First-principles data

PBEsol gives Al$_{4}$Au$_{4}$Nb$_{3}$V in C2/m a total magnetic moment per atom of 0.14 μB/atom. r2SCAN predicts that Ruddlesden-Popper Fe$_{2}$O$_{6}$Sr$_{3}$ (shear strain of +4.5% between the [001] and [110] directions) (remark: not the ground state) has a total magnetic moment per atom of 0.86 μB/atom. r2SCAN+SOC gives NbNi3 in Pm-3m a total magnetic moment per atom of 0.21 μB/atom. HSE06 gives AlIrTiW in F$\bar{4}$3m a total magnetic moment per atom of 0.49 μB/atom. r2SCAN predicts that GaMn in Pm$\bar{3}$m has a total magnetic moment per atom of 1.74 μB/atom. HSEsol gives Cu$_{2}$MnSeSnTe$_{3}$ in Cm a total magnetic moment per atom of 0.62 μB/atom. AK13 predicts that Ba2NiN2 in Fmmm has a total magnetic moment per atom of 0.00 μB/atom. r2SCAN gives Fe$_{3}$NbRu$_{3}$Ta$_{2}$Ti$_{3}$ in Cmm2 a total magnetic moment per atom of 0.23 μB/atom. optB88-vdW+SOC predicts that InMn in P6/mmm has a total magnetic moment per atom of 1.49 μB/atom. rVV10 predicts that Fe6Co4MnNi in C2/m has a total magnetic moment per atom of 2.08 μB/atom. PBEsol gives MnRuZn$_{4}$ in P4/mmm a total magnetic moment per atom of 0.44 μB/atom. AM05 predicts that NiAuAg2 in R3m (remark: doubtful) has a total magnetic moment per atom of 0.08 μB/atom. HSE06 predicts that BaCoRhSb$_{2}$ in I$\bar{4}$m2 has a total magnetic moment per atom of 0.39 μB/atom. optB88-vdW predicts that BaNiP$_{2}$V in I$\bar{4}$m2 (+1.6% biaxial strain in (110), no Poisson relaxation) has a total magnetic moment per atom of 0.20 μB/atom. HSE06 gives LiRuAs2O6 in R3 (remark: not the ground state; doubtful) a total magnetic moment per atom of 0.30 μB/atom. PBEsol+SOC predicts that Sc6Co4NiPd in I4/mmm has a total magnetic moment per atom of 0.14 μB/atom. vdW-DF-C09 predicts that L21 AlCo$_{2}$Mn has a total magnetic moment per atom of 1.01 μB/atom. Experimentally, it has a saturation moment per atom of 1.01 μB (L2_1 Heusler). HISS gives Ta2IrCo3 in R-3m a total magnetic moment per atom of 0.74 μB/atom. rVV10 predicts that Cu$_{3}$Nb$_{2}$O$_{8}$ in P$\bar{1}$ (remark: not the ground state) has a total magnetic moment per atom of 0.14 μB/atom. PBEsol predicts that Cu$_{2}$GeO$_{4}$ in C2/c (-1.2% uniaxial deformation along [100]) has a total magnetic moment per atom of 0.00 μB/atom. MS2 gives CoGaMn$_{2}$ in F$\bar{4}$3m (remark: doubtful: the run may have ended in a false, metastable or unconverged electronic or spin state) a total magnetic moment per atom of 2.00 μB/atom. Measurements on it find a saturation moment per atom of 0.505 μB (polycrystal, SQUID magnetometry at 5 K in 5 T). HSE12s predicts that BCo$_{3}$Zr in Pm$\bar{3}$m (lattice parameters set to ZrRh$_{3}$B values) has a total magnetic moment per atom of 1.27 μB/atom. PBEsol predicts that Cl$_{3}$KV in P6$_{3}$/mmc (remark: not the ground state) has a total magnetic moment per atom of 0.48 μB/atom. HSE06 gives AlCo$_{7}$ in Fm$\bar{3}$m a total magnetic moment per atom of 1.42 μB/atom. r2SCAN+rVV10 gives L21 Co$_{2}$MnSn a total magnetic moment per atom of 1.30 μB/atom. When it is measured, the saturation moment per atom is 1.24 μB (low temperature compared to Tc, SQUID magnetometry). r2SCAN predicts that HfPtS$_{6}$V in P3m1 has a total magnetic moment per atom of 0.11 μB/atom. optB86b-vdW gives Cl$_{2}$Fe$_{2}$OS$_{2}$Sr$_{2}$ in I4/mmm (-2% uniaxial deformation along [001]) a total magnetic moment per atom of 0.89 μB/atom. MS-PBEl gives AgCoIrNi in Pmm2 (-1% uniaxial deformation along [010]) a total magnetic moment per atom of 0.85 μB/atom. PBEsol+SOC predicts that ErFe2Si2 in I4/mmm, No. 139 (biaxial ε∥ = +1%, (001) plane) has a total magnetic moment per atom of 0.60 μB/atom. r2SCAN+rVV10 gives Ca$_{2}$F$_{2}$FeO$_{2}$ in I4/mmm a total magnetic moment per atom of 0.52 μB/atom. HSE06 predicts that ScTiS in P4/nmm has a total magnetic moment per atom of 0.27 μB/atom. vdW-DF-cx gives Au$_{5}$Co in Cmmm (remark: not the ground state) a total magnetic moment per atom of 0.30 μB/atom.